First-principles data

| crystal | space group | system | functional | remark | result | observed |
|---|---|---|---|---|---|---|
| MgHgZnCdTe4 | Cm | -2% biaxial strain in the (010) plane | DFT-PBEsol | - | calculated smallest direct gap 0.602 eV | - |
| LiBa2AgBi2 | P-6m2, #187 | - | DFT-PBEsol | - | lowest optical phonon at the zone centre (negative if imaginary) 33.70 cm⁻¹ | - |
| ScAgO2 | P63/mmc | +0.5% biaxial strain in the (0001) plane | DFT-PBEsol | - | mean electron mass 0.59 m_e | - |
| CV2 | P-3m1, #164 | -1.2% uniaxial deformation along [11-20] | MS-B86bl | - | volume 11 Å³/atom | unstrained CV2 (Pbcn): volume 10.99 Å³/atom (diffraction) |
| MnCr2Te4 | P-1, #2 | - | vdW-DF2 | doubtful: it includes the strain energy of another functional's geometry | energy of formation 0.0 eV/atom | - |
| stannite Cu2CdSnS4 | I-42m | - | DFT-r2SCAN | without LO-TO splitting | top optical phonon 346 cm-1 | - |
| Fr2MoAgCl6 | Fm-3m, #225 | - | r2SCANh | - | net moment 0.3 μB/atom | - |
| SrCdO2 | Pnma, #62 | - | DFT-PBEsol | - | energy of formation -2.0 eV/atom | - |
| BiIn2LaTe6 | Cm, #8 | - | r2SCAN+D3(BJ) | - | hole mass (harmonic mean over directions) 0.373 m_e | - |
| HgZn4S5 | I-4, #82 | - | Stillinger-Weber (force field) | - | shear modulus (Hill average) 24.57 GPa; Young's modulus (Hill average) 67.06 GPa; elastic constant C11 112.1 GPa; elastic constant C12 65.69 GPa; elastic constant C13 69.33 GPa; elastic constant C33 110.6 GPa | - |
| Y4SiGeS2 | I-4m2, #119 | - | PET-OMat-S (machine-learned potential) | - | elastic constant C44 33.73 GPa; Poisson's ratio (Hill average) 0.228; longitudinal speed of sound in a polycrystal 5.425 km/s; transverse speed of sound in a polycrystal 3.219 km/s; elastic Debye temperature 371.9 K | - |
| 1T-PtSe2 | P-3m1 | +2.25% shear strain between [11-20] and [0001] | r2SCAN+D3(BJ) | - | density of states within about 0.2 eV of the Fermi level 0.143 states/eV per atom; energy relative to the unstrained cell 0.904 meV/atom; shear stress 0.611 GPa; mean Fermi velocity 3.450 10⁵ m/s | - |
| KHI2 | P63/mmc | - | DFT-r2SCAN | - | mean electron mass 0.57 m_e | - |
| Nb2SeS3 | P-3m1, #164 | - | rVV10 | - | bulk modulus 45 GPa | - |
| MnFeAl2 | Fm-3m, #225 | - | DFT-HSE06 | - | net moment 1.6 μB/atom | MnFeAl2 (alloy, Pm-3m): saturation moment per atom 0.44 μB (2 K, SQUID) |
| TlLiMg3O4 | Cm, #8 | - | DFT-r2SCAN | without LO-TO splitting | top optical phonon 627 cm-1 | - |
| trirutile-type MgTa2O6 | - | - | DD-RSH-CAM | - | calculated band gap 5.5 eV | band gap 4.28 eV (absorption edge in optical transmission) |
| ZrRu2Sn | Fm-3m | +1% biaxial strain in the (001) plane | DFT-PBEsol | - | lowest optical phonon at the zone centre (negative if imaginary) 181.0 cm⁻¹ | - |
| WMo2Se2Te4 | P3m1 | +2% biaxial strain in the (0001) plane | r2SCAN+rVV10+SOC | - | energy relative to the unstrained cell 10.32 meV/atom; mean in-plane stress, positive in tension 3.255 GPa | - |
| CoFe2Cu2 | P2/m, #10 | - | EAM (force field) | - | bulk modulus 129 GPa | - |
| Ba3CaSe4 | P4/mmm | -1.5% uniaxial strain along [110] | DFT-r2SCAN | - | lattice constant a 4.582 Å; lattice constant c 12.97 Å; density 4.684 g/cm³; mean distance to the nearest neighbour 3.134 Å; shortest distance from Ba to its first shell of neighbours 3.153 Å; longest distance from Ba to its first shell of neighbours 3.424 Å | - |
| PdIn | P63/mmc | - | SevenNet-0 (machine-learned potential) | - | volume 21 Å³/atom | - |
| NaAlSe2 | R-3m, #166 | - | DFT-r2SCAN | - | mean electron mass 0.37 m_e | - |
| SrCa2SiCl2 | Immm, #71 | with the lattice vectors of SrPb2SiCl2 | rVV10 | - | lowest optical phonon at the zone centre (negative if imaginary) -51.03 cm⁻¹ | - |